Relaxed structures from a DFT study of interstitial Mo in WS2 (P63/mmc)

They can include metastable forms and reference structures, such as a clean host or a free molecule. Learned potentials proposed many of the starting structures, and made any amorphous part.

A periodic cell (MoS36W18, charge +4), relaxed in r2SCAN+rVV10 with forces of up to 0.15 eV/Å left:
55
Lattice="9.5115 0 0 4.7557 8.2372 0 0 0 12.4942" pbc="T T T"
Mo 0.033 0.034 0.036
S 4.745 0.915 1.637
S 7.913 0.939 1.618
S 3.164 3.667 1.624
S 6.341 3.672 1.623
S 9.513 3.673 1.646
S 11.092 6.41 1.646
S 1.611 0.856 1.683
S 4.823 6.433 1.67
S 7.936 6.407 1.664
W 3.172 1.845 3.193
W 6.324 1.837 3.18
W 9.508 1.841 3.203
W 4.747 4.558 3.185
W 7.917 4.57 3.206
W 11.102 4.573 3.2
W 9.511 7.327 3.209
W 12.672 7.32 3.194
W 6.375 7.299 3.276
S 7.918 0.925 4.744
S 1.594 0.938 4.773
S 4.759 0.939 4.754
S 3.177 3.667 4.757
S 6.326 3.656 4.751
S 9.514 3.658 4.758
S 4.743 6.394 4.766
S 7.961 6.39 4.794
S 11.109 6.416 4.758
S 3.156 1.822 7.839
S 6.309 1.849 7.794
S 9.531 1.844 7.826
S 4.756 4.578 7.828
S 7.943 4.583 7.833
S 11.096 4.574 7.832
S 6.353 7.318 7.848
S 9.511 7.303 7.835
S 12.676 7.301 7.812
W 7.895 0.937 9.311
W 1.594 0.917 9.413
W 4.761 0.912 9.382
W 3.171 3.668 9.391
W 6.354 3.668 9.381
W 9.523 3.687 9.403
W 4.76 6.394 9.38
W 7.947 6.399 9.407
W 11.099 6.398 9.396
S 3.182 1.832 10.947
S 6.337 1.83 10.925
S 9.43 1.821 10.914
S 4.76 4.567 10.944
S 12.673 7.378 10.909
S 7.928 4.566 10.966
S 11.107 4.575 10.965
S 6.355 7.278 10.969
S 9.525 7.323 10.953

A periodic cell (MoS36W18, charge +4, atomic moments summing to 1.8 μB), relaxed in r2SCAN+rVV10:
55
Lattice="9.5115 0 0 4.7557 8.2372 0 0 0 12.4942" pbc="T T T"
S 4.758 0.917 1.614
S 7.929 0.917 1.646
S 3.17 3.668 1.611
S 6.349 3.669 1.603
S 9.514 3.672 1.628
S 7.933 6.41 1.631
S 11.095 6.411 1.633
S 1.584 0.914 1.653
S 4.757 6.418 1.652
W 3.186 1.844 3.172
W 6.321 1.845 3.171
W 9.506 1.852 3.21
W 4.756 4.553 3.171
W 7.918 4.574 3.183
W 11.098 4.574 3.185
W 6.354 7.31 3.215
W 9.508 7.328 3.186
W 12.662 7.313 3.214
S 1.602 0.932 4.737
S 4.76 0.936 4.735
S 7.913 0.933 4.739
S 3.184 3.663 4.734
S 6.333 3.661 4.734
S 9.513 3.677 4.746
S 4.758 6.393 4.742
S 7.938 6.405 4.75
S 11.089 6.407 4.751
S 3.177 1.83 7.737
S 6.328 1.832 7.738
S 9.509 1.845 7.746
S 4.753 4.56 7.741
S 6.354 7.304 7.748
S 7.933 4.576 7.753
S 11.083 4.574 7.753
S 9.507 7.301 7.753
S 12.664 7.305 7.75
W 1.605 0.924 9.274
W 4.759 0.909 9.301
W 7.912 0.927 9.273
W 3.169 3.663 9.303
W 6.349 3.663 9.305
W 9.511 3.684 9.317
W 4.761 6.385 9.278
W 7.946 6.392 9.317
W 11.08 6.393 9.315
S 9.509 1.819 10.835
S 6.338 7.32 10.842
S 12.683 7.323 10.835
S 3.171 1.826 10.854
S 6.334 1.827 10.857
S 4.753 4.565 10.859
S 7.918 4.568 10.885
S 11.096 4.569 10.877
S 9.509 7.32 10.874
Mo 9.51 0 12.491

A periodic cell (MoS36W18, charge +2, atomic moments summing to 1.8 μB), relaxed in r2SCAN+rVV10:
55
Lattice="9.5115 0 0 4.7557 8.2372 0 0 0 12.4942" pbc="T T T"
S 4.75 0.881 1.605
S 3.164 3.634 1.593
S 6.345 3.639 1.597
S 9.511 3.623 1.619
S 7.922 6.377 1.636
S 11.101 6.38 1.621
S 1.568 0.826 1.677
S 7.934 0.885 1.652
S 4.796 6.425 1.668
W 3.177 1.81 3.16
W 6.317 1.811 3.164
W 9.507 1.81 3.214
W 4.748 4.528 3.155
W 7.925 4.538 3.178
W 11.095 4.54 3.169
W 9.509 7.288 3.179
W 12.666 7.281 3.211
W 6.368 7.265 3.263
S 4.755 0.899 4.728
S 7.904 0.897 4.744
S 3.179 3.63 4.724
S 6.326 3.627 4.727
S 9.516 3.64 4.746
S 11.089 6.367 4.746
S 1.607 0.906 4.759
S 4.744 6.347 4.759
S 7.966 6.352 4.77
S 3.178 1.833 7.735
S 6.3 1.849 7.71
S 9.523 1.854 7.722
S 4.75 4.561 7.734
S 6.363 7.304 7.737
S 12.659 7.295 7.721
S 7.941 4.574 7.754
S 11.088 4.571 7.757
S 9.512 7.301 7.752
W 7.899 0.936 9.217
W 1.6 0.92 9.27
W 4.757 0.913 9.301
W 3.171 3.661 9.311
W 6.342 3.663 9.302
W 9.519 3.673 9.325
W 4.761 6.391 9.266
W 7.949 6.39 9.317
W 11.09 6.39 9.321
S 6.345 1.824 10.845
S 9.471 1.777 10.813
S 6.333 7.317 10.829
S 12.699 7.375 10.802
S 3.166 1.821 10.86
S 4.755 4.578 10.861
S 7.921 4.562 10.884
S 11.103 4.566 10.887
S 9.516 7.319 10.876
Mo 4.752 8.215 12.487

A periodic cell (MoS36W18, charge +2, atomic moments summing to 3.6 μB), relaxed in r2SCAN+rVV10:
55
Lattice="9.5115 0 0 4.7557 8.2372 0 0 0 12.4942" pbc="T T T"
S 4.751 0.922 1.628
S 7.92 0.929 1.65
S 3.169 3.658 1.623
S 6.342 3.664 1.609
S 9.513 3.666 1.622
S 7.929 6.412 1.623
S 11.091 6.408 1.626
S 1.623 0.943 1.654
S 4.759 6.411 1.653
W 3.189 1.844 3.208
W 6.321 1.842 3.185
W 9.515 1.843 3.204
W 4.753 4.554 3.179
W 7.918 4.574 3.177
W 11.094 4.575 3.183
W 6.355 7.323 3.205
W 9.507 7.324 3.185
W 12.662 7.316 3.205
S 7.918 0.925 4.745
S 6.335 3.663 4.742
S 9.508 3.671 4.745
S 4.756 6.399 4.741
S 7.932 6.403 4.747
S 1.595 0.925 4.756
S 4.766 0.92 4.755
S 3.177 3.675 4.753
S 11.089 6.405 4.75
S 3.178 1.832 7.737
S 6.335 1.835 7.74
S 9.51 1.838 7.746
S 4.759 4.566 7.743
S 7.931 4.574 7.745
S 11.09 4.562 7.735
S 6.348 7.312 7.742
S 9.5 7.318 7.733
S 12.671 7.312 7.732
W 1.605 0.921 9.282
W 4.76 0.913 9.302
W 7.912 0.914 9.283
W 3.172 3.663 9.304
W 6.349 3.663 9.311
W 9.514 3.683 9.309
W 4.752 6.394 9.284
W 7.946 6.395 9.303
W 11.077 6.393 9.28
S 9.507 1.826 10.835
S 6.347 7.308 10.838
S 12.643 7.294 10.834
S 3.176 1.829 10.862
S 6.338 1.825 10.865
S 4.754 4.572 10.866
S 7.925 4.573 10.878
S 11.098 4.579 10.864
S 9.516 7.315 10.86
Mo 4.755 8.236 12.49

A periodic cell (MoS36W18, atomic moments summing to 1.6 μB), relaxed in r2SCAN+rVV10:
55
Lattice="9.5115 0 0 4.7557 8.2372 0 0 0 12.4942" pbc="T T T"
Mo 3.155 1.823 0.416
S 1.553 0.9 1.708
S 4.769 0.919 1.705
S 7.928 0.928 1.668
S 3.177 3.674 1.701
S 6.335 3.661 1.667
S 9.529 3.661 1.675
S 4.764 6.404 1.667
S 7.932 6.423 1.674
S 11.101 6.408 1.661
W 6.347 1.834 3.239
W 9.492 1.831 3.249
W 4.759 4.58 3.239
W 7.925 4.574 3.217
W 11.089 4.59 3.247
W 6.332 7.303 3.247
W 9.52 7.304 3.245
W 12.679 7.321 3.22
W 3.165 1.822 3.339
S 1.556 0.898 4.822
S 4.784 0.9 4.816
S 7.92 0.903 4.797
S 3.171 3.69 4.816
S 6.358 3.671 4.792
S 9.502 3.672 4.794
S 4.742 6.41 4.796
S 7.931 6.396 4.792
S 11.116 6.418 4.797
S 3.17 1.83 7.671
S 6.371 1.844 7.692
S 9.486 1.839 7.698
S 4.784 4.591 7.694
S 7.927 4.575 7.726
S 11.067 4.59 7.694
S 6.334 7.293 7.696
S 9.513 7.287 7.691
S 12.68 7.32 7.725
W 1.56 0.899 9.213
W 4.794 0.894 9.203
W 3.173 3.706 9.206
W 7.928 0.922 9.277
W 6.343 3.661 9.275
W 9.518 3.659 9.276
W 4.762 6.406 9.277
W 7.927 6.416 9.275
W 11.093 6.405 9.274
S 3.18 1.834 10.666
S 6.319 1.817 10.824
S 9.528 1.818 10.828
S 4.737 4.563 10.825
S 7.925 4.576 10.839
S 11.111 4.564 10.826
S 6.338 7.339 10.827
S 9.509 7.339 10.824
S 12.678 7.319 10.839

A periodic cell (MoS36W18, atomic moments summing to 3.3 μB), relaxed in r2SCAN+rVV10:
55
Lattice="9.5115 0 0 4.7557 8.2372 0 0 0 12.4942" pbc="T T T"
Mo 3.189 1.858 0.425
S 1.481 0.861 1.652
S 4.84 0.899 1.677
S 7.917 0.928 1.696
S 3.197 3.737 1.688
S 6.342 3.664 1.685
S 9.519 3.663 1.679
S 4.757 6.393 1.69
S 7.93 6.411 1.676
S 11.099 6.404 1.677
W 7.927 4.575 3.236
W 12.675 7.314 3.237
W 3.157 1.821 3.264
W 9.497 1.839 3.26
W 6.347 1.855 3.272
W 4.783 4.573 3.273
W 11.077 4.581 3.26
W 6.337 7.303 3.253
W 9.51 7.301 3.252
S 1.583 0.912 4.803
S 4.748 0.912 4.8
S 7.926 0.905 4.811
S 3.168 3.656 4.803
S 6.366 3.675 4.825
S 9.5 3.665 4.811
S 4.75 6.416 4.811
S 7.924 6.401 4.804
S 11.1 6.412 4.806
S 3.171 1.83 7.667
S 6.366 1.844 7.69
S 9.479 1.843 7.686
S 4.778 4.588 7.694
S 7.929 4.578 7.725
S 11.077 4.59 7.694
S 6.333 7.287 7.684
S 9.517 7.293 7.69
S 12.68 7.32 7.72
W 1.548 0.893 9.193
W 4.793 0.897 9.206
W 3.174 3.698 9.213
W 7.927 0.922 9.272
W 6.343 3.663 9.273
W 9.521 3.66 9.272
W 4.762 6.405 9.272
W 7.929 6.418 9.269
W 11.097 6.406 9.273
S 3.152 1.809 10.649
S 6.323 1.822 10.822
S 9.528 1.816 10.818
S 4.742 4.565 10.824
S 7.929 4.579 10.836
S 11.111 4.566 10.825
S 6.337 7.341 10.817
S 9.512 7.338 10.822
S 12.681 7.321 10.837

A periodic cell (MoS36W18, charge -2), relaxed in r2SCAN+rVV10:
55
Lattice="9.5115 0 0 4.7557 8.2372 0 0 0 12.4942" pbc="T T T"
Mo 3.141 1.826 0.44
S 1.546 0.896 1.647
S 3.186 3.688 1.642
S 4.774 0.923 1.654
S 7.931 0.933 1.672
S 6.33 3.658 1.659
S 9.54 3.658 1.675
S 4.77 6.405 1.667
S 7.937 6.432 1.676
S 11.102 6.407 1.666
W 6.339 1.832 3.234
W 4.75 4.579 3.233
W 7.923 4.571 3.21
W 6.329 7.307 3.249
W 12.68 7.317 3.224
W 3.165 1.818 3.328
W 9.494 1.829 3.255
W 11.094 4.59 3.256
W 9.523 7.307 3.253
S 1.559 0.902 4.81
S 4.779 0.901 4.804
S 7.914 0.9 4.796
S 3.171 3.681 4.806
S 6.354 3.671 4.783
S 9.499 3.674 4.79
S 4.739 6.406 4.797
S 7.931 6.392 4.785
S 11.121 6.419 4.801
S 3.171 1.832 7.68
S 6.372 1.848 7.691
S 9.487 1.841 7.697
S 4.789 4.585 7.697
S 7.931 4.577 7.739
S 11.064 4.588 7.697
S 6.332 7.293 7.695
S 9.514 7.286 7.693
S 12.68 7.32 7.732
W 1.558 0.898 9.215
W 4.795 0.894 9.205
W 3.171 3.706 9.212
W 7.926 0.93 9.281
W 9.526 3.649 9.284
W 6.341 3.654 9.282
W 4.768 6.401 9.279
W 7.924 6.431 9.281
W 11.087 6.4 9.274
S 3.181 1.833 10.722
S 6.311 1.816 10.836
S 9.535 1.809 10.841
S 4.735 4.557 10.834
S 7.926 4.58 10.843
S 11.118 4.562 10.835
S 6.333 7.349 10.838
S 9.513 7.347 10.831
S 12.677 7.319 10.84

A periodic cell (MoS36W18, charge -2, atomic moments summing to 1.6 μB), relaxed in r2SCAN+rVV10:
55
Lattice="9.5115 0 0 4.7557 8.2372 0 0 0 12.4942" pbc="T T T"
Mo 3.12 1.788 0.442
S 1.453 0.855 1.622
S 4.816 0.929 1.646
S 3.201 3.681 1.646
S 7.916 0.933 1.682
S 6.347 3.666 1.67
S 9.528 3.658 1.673
S 4.755 6.39 1.674
S 7.931 6.426 1.669
S 11.105 6.406 1.665
W 7.933 4.581 3.224
W 11.098 4.577 3.243
W 6.325 7.308 3.244
W 9.518 7.32 3.237
W 12.678 7.321 3.226
W 3.169 1.82 3.289
W 9.489 1.831 3.258
W 6.349 1.853 3.26
W 4.772 4.57 3.253
S 1.581 0.913 4.802
S 4.765 0.912 4.801
S 7.922 0.905 4.81
S 3.174 3.666 4.8
S 6.371 3.683 4.809
S 9.508 3.674 4.796
S 4.747 6.412 4.801
S 7.934 6.409 4.787
S 11.106 6.413 4.79
S 3.172 1.833 7.677
S 6.372 1.847 7.692
S 9.486 1.839 7.698
S 4.788 4.589 7.698
S 7.931 4.577 7.737
S 11.066 4.588 7.699
S 6.333 7.295 7.693
S 9.513 7.289 7.694
S 12.679 7.319 7.731
W 1.563 0.9 9.213
W 4.791 0.897 9.206
W 3.173 3.701 9.212
W 7.927 0.925 9.281
W 6.342 3.657 9.28
W 9.525 3.651 9.283
W 4.767 6.405 9.28
W 7.924 6.428 9.279
W 11.087 6.402 9.276
S 3.182 1.836 10.731
S 6.311 1.816 10.833
S 9.538 1.809 10.839
S 4.735 4.56 10.831
S 7.927 4.579 10.842
S 11.117 4.562 10.834
S 9.509 7.348 10.831
S 12.676 7.318 10.841
S 6.338 7.354 10.837

A periodic cell (MoS36W18, charge -4), relaxed in r2SCAN+rVV10:
55
Lattice="9.5115 0 0 4.7557 8.2372 0 0 0 12.4942" pbc="T T T"
Mo 3.154 1.823 0.471
S 1.478 0.859 1.566
S 4.842 0.888 1.582
S 3.189 3.742 1.586
S 7.923 0.945 1.687
S 6.343 3.664 1.658
S 9.528 3.658 1.665
S 4.77 6.398 1.684
S 7.933 6.425 1.667
S 11.097 6.404 1.688
W 3.165 1.827 3.238
W 7.929 4.579 3.224
W 12.679 7.321 3.228
W 9.499 1.85 3.263
W 6.334 1.859 3.256
W 4.773 4.561 3.254
W 11.084 4.566 3.26
W 6.349 7.298 3.263
W 9.498 7.303 3.263
S 1.597 0.921 4.787
S 4.739 0.919 4.787
S 7.915 0.904 4.803
S 3.171 3.646 4.789
S 6.364 3.677 4.81
S 9.495 3.669 4.805
S 4.741 6.408 4.802
S 7.925 6.393 4.803
S 11.114 6.414 4.799
S 3.172 1.831 7.677
S 9.482 1.837 7.693
S 6.37 1.851 7.692
S 4.787 4.585 7.701
S 7.936 4.579 7.745
S 11.069 4.586 7.701
S 6.329 7.294 7.682
S 9.516 7.289 7.691
S 12.677 7.319 7.735
W 1.559 0.892 9.21
W 4.786 0.892 9.208
W 3.169 3.694 9.217
W 7.924 0.926 9.284
W 9.535 3.641 9.288
W 6.343 3.658 9.283
W 4.771 6.407 9.282
W 7.92 6.443 9.279
W 11.084 6.4 9.278
S 3.166 1.825 10.775
S 6.304 1.819 10.841
S 9.545 1.802 10.85
S 4.734 4.559 10.837
S 7.934 4.585 10.844
S 11.123 4.557 10.845
S 12.677 7.318 10.849
S 9.507 7.355 10.841
S 6.339 7.362 10.85

A periodic cell (MoS36W18, charge +6), relaxed in r2SCAN+rVV10:
55
Lattice="9.5115 0 0 4.7557 8.2372 0 0 0 12.4942" pbc="T T T"
Mo 14.089 8.201 0.183
S 1.616 0.853 1.625
S 4.75 0.88 1.618
S 7.867 0.977 1.644
S 3.171 3.621 1.611
S 6.351 3.636 1.602
S 9.515 3.64 1.627
S 4.847 6.328 1.611
S 7.946 6.359 1.631
S 11.082 6.36 1.614
W 12.703 7.284 3.116
W 3.177 1.8 3.175
W 6.304 1.818 3.178
W 9.523 1.808 3.184
W 4.758 4.508 3.166
W 7.917 4.531 3.186
W 11.101 4.533 3.171
W 6.376 7.267 3.211
W 9.509 7.287 3.177
S 1.597 0.888 4.743
S 4.758 0.888 4.742
S 7.928 0.876 4.712
S 3.18 3.634 4.735
S 6.335 3.63 4.749
S 9.524 3.622 4.738
S 4.752 6.373 4.721
S 11.136 6.391 4.707
S 7.948 6.367 4.756
S 3.176 1.829 7.837
S 6.34 1.836 7.832
S 4.762 4.56 7.825
S 9.515 1.845 7.857
S 7.955 4.591 7.865
S 11.071 4.582 7.855
S 6.353 7.319 7.856
S 9.505 7.294 7.85
S 12.674 7.316 7.852
W 1.607 0.931 9.385
W 4.764 0.904 9.387
W 7.908 0.943 9.38
W 3.17 3.674 9.388
W 6.367 3.68 9.393
W 9.521 3.67 9.432
W 4.768 6.374 9.367
W 7.94 6.413 9.427
W 11.096 6.41 9.409
S 3.18 1.834 10.934
S 6.33 1.839 10.938
S 4.759 4.562 10.942
S 12.71 7.32 10.936
S 9.515 1.8 10.979
S 7.923 4.581 10.983
S 11.111 4.583 10.964
S 6.299 7.337 10.971
S 9.519 7.329 10.969

A periodic cell (MoS36W18, charge +6, atomic moments summing to 1.9 μB), relaxed in r2SCAN+rVV10:
55
Lattice="9.5115 0 0 4.7557 8.2372 0 0 0 12.4942" pbc="T T T"
Mo 4.758 8.217 0.046
S 1.584 0.883 1.713
S 4.762 0.881 1.679
S 7.937 0.88 1.713
S 3.174 3.627 1.678
S 6.352 3.627 1.668
S 9.517 3.637 1.701
S 4.757 6.379 1.699
S 7.941 6.369 1.702
S 11.095 6.369 1.705
W 3.188 1.802 3.236
W 6.324 1.805 3.235
W 4.759 4.521 3.23
W 7.913 4.529 3.248
W 11.106 4.53 3.249
W 9.51 1.817 3.277
W 6.358 7.268 3.269
W 9.511 7.297 3.251
W 12.662 7.268 3.273
S 1.607 0.889 4.79
S 4.764 0.901 4.795
S 7.918 0.891 4.793
S 3.195 3.623 4.79
S 6.332 3.621 4.79
S 9.517 3.64 4.807
S 4.763 6.356 4.792
S 7.94 6.37 4.803
S 11.095 6.37 4.807
S 3.177 1.833 7.775
S 6.331 1.834 7.778
S 9.508 1.848 7.789
S 4.754 4.564 7.774
S 7.94 4.582 7.793
S 11.076 4.581 7.792
S 6.353 7.313 7.789
S 9.507 7.302 7.787
S 12.664 7.314 7.791
W 1.609 0.936 9.308
W 4.76 0.906 9.33
W 7.913 0.936 9.311
W 3.166 3.674 9.332
W 6.358 3.675 9.334
W 4.762 6.387 9.303
W 7.948 6.399 9.348
W 11.083 6.402 9.347
W 9.513 3.683 9.352
S 3.176 1.834 10.876
S 6.331 1.835 10.879
S 9.513 1.823 10.883
S 4.755 4.567 10.88
S 7.92 4.576 10.914
S 11.098 4.576 10.904
S 6.333 7.325 10.867
S 9.509 7.322 10.904
S 12.689 7.322 10.867

A periodic cell (MoS36W18, charge -3, atomic moments summing to 0.8 μB), relaxed in r2SCAN+rVV10:
55
Lattice="9.5115 0 0 4.7557 8.2372 0 0 0 12.4942" pbc="T T T"
Mo 3.147 1.829 0.453
S 1.512 0.872 1.606
S 4.806 0.908 1.624
S 3.191 3.722 1.611
S 7.928 0.938 1.682
S 6.337 3.662 1.661
S 9.535 3.657 1.671
S 4.77 6.401 1.675
S 7.936 6.428 1.673
S 11.099 6.404 1.679
W 6.338 1.847 3.247
W 4.76 4.571 3.244
W 7.927 4.575 3.22
W 12.68 7.317 3.228
W 3.163 1.82 3.28
W 9.498 1.841 3.263
W 11.088 4.577 3.262
W 6.338 7.303 3.256
W 9.511 7.306 3.26
S 1.578 0.911 4.8
S 4.758 0.912 4.796
S 7.915 0.901 4.801
S 3.171 3.659 4.798
S 6.359 3.675 4.798
S 9.496 3.671 4.801
S 4.74 6.407 4.801
S 7.927 6.394 4.796
S 11.117 6.415 4.803
S 3.171 1.832 7.677
S 6.371 1.85 7.69
S 9.485 1.839 7.694
S 4.787 4.585 7.698
S 7.933 4.578 7.741
S 11.067 4.587 7.698
S 6.33 7.293 7.688
S 9.515 7.287 7.691
S 12.679 7.32 7.733
W 1.558 0.895 9.211
W 4.791 0.893 9.204
W 3.17 3.7 9.214
W 7.925 0.929 9.281
W 9.53 3.645 9.284
W 6.341 3.655 9.281
W 4.77 6.403 9.28
W 7.922 6.437 9.279
W 11.086 6.4 9.275
S 3.175 1.827 10.747
S 6.307 1.818 10.836
S 9.54 1.806 10.843
S 4.734 4.558 10.835
S 7.929 4.583 10.841
S 11.12 4.56 10.838
S 12.676 7.319 10.842
S 6.335 7.356 10.842
S 9.511 7.351 10.833

A periodic cell (MoS36W18, charge -1, atomic moments summing to 0.8 μB), relaxed in r2SCAN+rVV10:
55
Lattice="9.5115 0 0 4.7557 8.2372 0 0 0 12.4942" pbc="T T T"
Mo 3.112 1.781 0.428
S 1.499 0.881 1.664
S 4.778 0.945 1.678
S 7.921 0.93 1.672
S 3.197 3.649 1.673
S 6.343 3.663 1.664
S 9.534 3.656 1.675
S 4.758 6.396 1.665
S 7.931 6.433 1.672
S 11.105 6.408 1.657
W 6.351 1.843 3.244
W 4.764 4.575 3.238
W 7.93 4.578 3.213
W 11.099 4.584 3.239
W 6.317 7.31 3.242
W 9.525 7.319 3.235
W 12.678 7.32 3.222
W 3.17 1.818 3.333
W 9.487 1.823 3.255
S 1.561 0.902 4.815
S 4.788 0.903 4.81
S 7.919 0.902 4.805
S 3.175 3.688 4.808
S 6.366 3.68 4.793
S 9.509 3.679 4.789
S 4.743 6.409 4.796
S 7.937 6.407 4.781
S 11.113 6.415 4.789
S 3.173 1.833 7.678
S 6.372 1.845 7.692
S 9.488 1.84 7.7
S 4.787 4.589 7.697
S 7.928 4.576 7.734
S 11.065 4.588 7.699
S 6.334 7.295 7.697
S 9.512 7.288 7.695
S 12.68 7.319 7.73
W 1.563 0.902 9.216
W 4.795 0.897 9.206
W 3.174 3.706 9.213
W 7.928 0.925 9.281
W 6.341 3.657 9.281
W 9.521 3.654 9.281
W 4.766 6.405 9.28
W 7.925 6.423 9.279
W 11.089 6.403 9.276
S 3.191 1.842 10.704
S 6.315 1.815 10.831
S 9.534 1.813 10.836
S 4.737 4.562 10.831
S 7.924 4.577 10.843
S 11.113 4.564 10.832
S 6.337 7.348 10.834
S 9.51 7.343 10.829
S 12.676 7.318 10.84

A periodic cell (MoS36W18, charge -1, atomic moments summing to 2.4 μB), relaxed in r2SCAN+rVV10:
55
Lattice="9.5115 0 0 4.7557 8.2372 0 0 0 12.4942" pbc="T T T"
Mo 3.173 1.832 0.423
S 1.515 0.879 1.672
S 4.813 0.899 1.676
S 7.923 0.93 1.678
S 3.181 3.709 1.677
S 6.34 3.663 1.677
S 9.522 3.662 1.677
S 4.758 6.4 1.676
S 7.93 6.416 1.675
S 11.1 6.407 1.67
W 7.928 4.577 3.231
W 9.514 7.305 3.249
W 12.678 7.321 3.227
W 3.165 1.823 3.295
W 6.347 1.841 3.257
W 9.493 1.836 3.255
W 4.765 4.576 3.254
W 11.088 4.584 3.251
W 6.334 7.301 3.252
S 1.575 0.909 4.809
S 4.761 0.909 4.809
S 7.923 0.905 4.806
S 3.169 3.667 4.808
S 6.361 3.675 4.81
S 9.501 3.667 4.803
S 4.745 6.412 4.804
S 7.926 6.4 4.801
S 11.109 6.415 4.801
S 3.171 1.831 7.667
S 6.369 1.845 7.691
S 9.484 1.84 7.694
S 4.785 4.59 7.694
S 7.928 4.576 7.727
S 11.068 4.59 7.694
S 6.334 7.291 7.69
S 9.513 7.289 7.689
S 12.68 7.32 7.725
W 1.562 0.898 9.205
W 4.787 0.896 9.201
W 3.171 3.699 9.204
W 7.927 0.922 9.276
W 6.343 3.661 9.274
W 9.521 3.658 9.276
W 4.764 6.406 9.276
W 7.927 6.419 9.273
W 11.092 6.405 9.273
S 3.167 1.827 10.692
S 6.314 1.817 10.824
S 9.534 1.814 10.826
S 4.735 4.56 10.823
S 7.927 4.578 10.837
S 11.116 4.563 10.825
S 6.34 7.346 10.826
S 9.508 7.344 10.823
S 12.679 7.319 10.839

A periodic cell (MoS36W18, charge +1, atomic moments summing to 0.9 μB), relaxed in r2SCAN+rVV10 with forces of up to 0.10 eV/Å left:
55
Lattice="9.5115 0 0 4.7557 8.2372 0 0 0 12.4942" pbc="T T T"
S 4.752 0.875 1.598
S 3.161 3.628 1.596
S 6.35 3.634 1.602
S 9.511 3.611 1.639
S 7.912 6.38 1.639
S 11.107 6.381 1.625
S 1.503 0.838 1.701
S 7.996 0.894 1.679
S 4.795 6.434 1.675
W 3.173 1.796 3.155
W 6.322 1.797 3.16
W 4.747 4.526 3.157
W 7.93 4.543 3.188
W 11.093 4.54 3.178
W 9.508 7.287 3.178
W 12.669 7.281 3.221
W 9.506 1.831 3.279
W 6.365 7.266 3.276
S 4.756 0.894 4.724
S 3.182 3.621 4.721
S 6.326 3.62 4.724
S 1.621 0.901 4.783
S 7.89 0.89 4.768
S 9.518 3.673 4.777
S 4.743 6.339 4.766
S 7.969 6.356 4.777
S 11.085 6.367 4.75
S 3.181 1.833 7.731
S 6.298 1.845 7.704
S 9.524 1.862 7.714
S 4.748 4.528 7.704
S 6.377 7.311 7.713
S 12.646 7.3 7.697
S 7.941 4.58 7.757
S 11.085 4.58 7.759
S 9.511 7.307 7.756
W 7.902 0.935 9.204
W 4.761 6.37 9.201
W 1.597 0.92 9.26
W 4.759 0.913 9.302
W 3.173 3.661 9.303
W 6.337 3.657 9.292
W 9.52 3.674 9.323
W 7.945 6.404 9.321
W 11.094 6.405 9.325
S 6.354 1.82 10.842
S 9.472 1.767 10.806
S 4.756 4.589 10.842
S 6.271 7.306 10.802
S 12.764 7.363 10.779
S 3.16 1.82 10.855
S 7.917 4.566 10.878
S 11.105 4.573 10.884
S 9.515 7.326 10.883
Mo 4.752 8.217 12.488

A periodic cell (MoS36W18, charge +1, atomic moments summing to 2.7 μB), relaxed in r2SCAN+rVV10 with forces of up to 0.10 eV/Å left:
55
Lattice="9.5115 0 0 4.7557 8.2372 0 0 0 12.4942" pbc="T T T"
S 4.753 0.887 1.628
S 7.912 0.9 1.646
S 3.165 3.627 1.606
S 6.342 3.63 1.615
S 9.511 3.618 1.618
S 7.927 6.376 1.636
S 11.098 6.378 1.622
S 1.588 0.843 1.665
S 4.797 6.425 1.665
W 3.173 1.808 3.188
W 6.319 1.806 3.199
W 9.506 1.801 3.208
W 4.744 4.528 3.167
W 7.926 4.538 3.183
W 11.096 4.538 3.172
W 9.509 7.286 3.189
W 12.666 7.29 3.204
W 6.374 7.271 3.257
S 4.751 0.892 4.75
S 3.174 3.635 4.737
S 6.329 3.636 4.742
S 9.517 3.632 4.743
S 11.094 6.367 4.745
S 1.598 0.898 4.767
S 7.914 0.89 4.754
S 4.744 6.356 4.754
S 7.962 6.352 4.773
S 3.172 1.834 7.735
S 6.305 1.849 7.707
S 9.523 1.845 7.727
S 4.75 4.569 7.737
S 7.938 4.565 7.739
S 11.093 4.565 7.743
S 6.352 7.311 7.726
S 9.515 7.309 7.73
S 12.669 7.303 7.713
W 7.893 0.93 9.224
W 1.601 0.911 9.277
W 4.758 0.915 9.292
W 3.171 3.663 9.308
W 6.341 3.663 9.297
W 9.522 3.673 9.313
W 4.76 6.4 9.273
W 7.948 6.395 9.282
W 11.094 6.393 9.292
S 6.34 1.825 10.845
S 9.47 1.776 10.816
S 6.355 7.301 10.835
S 12.677 7.358 10.815
S 3.169 1.823 10.859
S 4.755 4.582 10.863
S 7.925 4.571 10.866
S 11.101 4.574 10.874
S 9.514 7.314 10.852
Mo 4.754 8.217 12.487

A periodic cell (MoS36W18, charge +3, atomic moments summing to 2.8 μB), relaxed in r2SCAN+rVV10:
55
Lattice="9.5115 0 0 4.7557 8.2372 0 0 0 12.4942" pbc="T T T"
Mo 0.004 0.005 0.047
S 4.761 0.916 1.647
S 3.173 3.666 1.645
S 6.352 3.668 1.637
S 1.587 0.915 1.692
S 7.932 0.917 1.685
S 9.518 3.67 1.66
S 4.76 6.414 1.686
S 7.936 6.409 1.661
S 11.1 6.41 1.665
W 3.192 1.842 3.207
W 6.324 1.845 3.205
W 9.509 1.85 3.246
W 4.76 4.551 3.204
W 7.924 4.573 3.214
W 11.101 4.574 3.217
W 6.358 7.308 3.247
W 9.512 7.324 3.218
W 12.666 7.312 3.247
S 1.606 0.928 4.778
S 4.763 0.93 4.774
S 7.914 0.929 4.781
S 3.187 3.66 4.774
S 6.337 3.658 4.774
S 9.516 3.675 4.786
S 4.761 6.389 4.782
S 7.941 6.402 4.788
S 11.092 6.404 4.789
S 3.179 1.836 7.8
S 6.33 1.838 7.802
S 9.511 1.851 7.808
S 4.756 4.565 7.803
S 7.934 4.582 7.815
S 11.085 4.58 7.814
S 6.357 7.311 7.808
S 9.508 7.31 7.815
S 12.665 7.311 7.811
W 1.605 0.928 9.341
W 7.913 0.931 9.342
W 4.762 6.389 9.344
W 4.759 0.915 9.371
W 3.171 3.666 9.372
W 6.347 3.667 9.375
W 9.512 3.689 9.384
W 7.948 6.395 9.383
W 11.08 6.398 9.382
S 3.171 1.83 10.925
S 6.336 1.831 10.928
S 9.511 1.827 10.901
S 4.754 4.57 10.929
S 11.099 4.574 10.944
S 6.339 7.322 10.904
S 9.511 7.324 10.942
S 12.684 7.324 10.898
S 7.919 4.572 10.952
